PBEsol predicts that Ta5Mn4Ni (P4/mmm) (at 16 GPa) has a volume of 13.1 Å³/atom.
HSE06 gives Ag2CuF4 (Cmce) (+1% biaxial strain in the (001) plane, other dimensions held) a computed Eg of 2.66 eV.
mBEEF predicts that Fe3Sn (P63/mmc) (+1% uniaxial strain along [1-100]) has a net spin moment of 1.86 μB per atom. Experimentally, unstrained Fe3Sn (P63/mmc) has a saturation moment per atom of 1.7 μB (single crystal, 2 K, SQUID magnetometry).
M06-SX gives CdGaSbSe (R3m) a computed Eg^dir of 0.936 eV.
HSE06 gives wurtz-stannite AgCd2GaS4 (-3% biaxial strain in the (001) plane) a computed Eg^dir of 2.171 eV. Experiment gives unstrained AgCd2GaS4 (orthorhombic, Pmn21) an optical gap of 2.15 eV (300 K).
rev-vdW-DF2 predicts that Cu2TiTe3 (P21/m) has a formation energy per atom of -0.39 eV per atom.
LDA gives MgZnPbTiO6 (R3) a computed Eg^dir of 1.899 eV.
HSE06+BSE predicts that La3YLu2O9 (P3m1) has a refractive index at λ = 589 nm from the Bethe–Salpeter equation of 2.149.
RS-DDH gives SnO (Pmn21) (-1.5% biaxial strain in the (100) plane) a computed Eg^dir of 2.742 eV. Measurements on unstrained SnO (P4/nmm) find a smallest direct gap of 2.5 eV.
LAK gives Al3InP4S12Se4 (P1) a 50th-percentile optical transition energy of 6.667 eV.
PET-MAD-S 1.6 (machine-learned potential) predicts that Hg3PdGa2Al3 (P-62m) has a volume of 18.8 Å³/atom.
HSE06 gives Ba2LaNbO6 (C2/m) (+3% uniaxial strain along [010], other dimensions held) a computed Eg of 4.55 eV.
PBEsol gives BaSnZrTiO6 (P4mm) (remark: doubtful) a harmonic average of the effective mass of holes over crystal directions of 0.712 m_0.
PET-OMAD-S (machine-learned potential) gives Cd2Mg4Se3S3 (P1) (remark: without LO-TO splitting) a highest-frequency Γ mode without LO–TO splitting of 337 cm-1.
PET-OMat-S (machine-learned potential) predicts that W4Ru5Al (P4/mmm) has a bulk elastic modulus of 273 GPa.
optB86b-vdW predicts that CsPbBr3 (cesium lead tribromide) (P4/mbm) has a computed Eg of 1.87 eV.
MACE-MPA-0 (machine-learned potential) predicts that InMnVF6 (P312) (-3.6% uniaxial strain along [11-20], other dimensions held) has an E_strained − E_unstrained of 5.538 meV atom⁻¹ and a uniaxial stress (tension positive) of -2.726 GPa.
SevenNet-0 (machine-learned potential) predicts that sigma-phase Ta2Al (+1.2% biaxial strain in the (001) plane) has a volume of 17.5 Å³/atom.
r²SCAN+rVV10 gives Ag8Ni (I4/mmm) a volume of 16.2 Å³/atom.
GFN1-xTB (tight binding) predicts that Sn3Si4Ge7 (R3m) (R3m order with 43% unlike pairs) has an energy measured from that of the R3m ordering with an unlike-pair fraction of 29% of -11.29 meV atom⁻¹.
HSE06 predicts that BiSbO4 (bismuth antimonate) (I41/amd) (on the lattice of BiVO4) has a computed Eg^dir of 3.529 eV and a harmonic average of the effective mass of holes over crystal directions of 0.669 m_0.
GW (G₀W₀@r²SCAN) predicts that Ga3Al2P4Sb (Imm2) has a computed Eg^dir of 1.677 eV.
PET-OMat-S (machine-learned potential) gives La4SnSe3 (I4/mmm) (-2.25% uniaxial strain along [110]) an E_strained − E_unstrained of 2.858 meV atom⁻¹ and a uniaxial stress (tension positive) of -1.339 GPa.
PBEsol gives Mn3Pd4In (I4/mmm) (at 8 GPa) (remark: not the ground state) a net spin moment of 1.58 μB per atom.
HSE06 predicts that TiIrO3 (R3c) has a maximum local spin moment of 0.773 μ_B.
LDA predicts that Mn3Ga (Pm-3m) has a formation energy per atom of 0.07 eV per atom.
PBEsol predicts that La2W (I4/mmm) has a volume of 27.7 Å³/atom.
BEEF-vdW predicts that W2CrTe4Se2 (P3m1) (spins alternating (10-10) planes) (remark: doubtful: it includes the strain energy of another functional's geometry) has an energy difference ΔE relative to the ferromagnetically initialised solution of -111.9 meV per Cr atom.
vdW-DF3-opt1 predicts that Nb10Si6C (P-31m) has an electronic density of states near the Fermi level (within about 0.4 eV) of 0.485 states/eV per atom.
vdW-DF2 gives C30H15IN9 (P1) (at 3 GPa) (remark: doubtful: the cell isn't fully relaxed) a net spin moment of 0.00 μB per atom.
LDA gives Pd4NiAuSn2 (Pmmm) (remark: doubtful: it includes the strain energy of another functional's geometry) a formation energy per atom of -0.38 eV per atom.
r2SCAN gives SrCu6F8 (R-3) (+2.25% biaxial strain in the (0001) plane) (remark: doubtful) a harmonic average of the effective mass of holes over crystal directions of 5.254 m_0.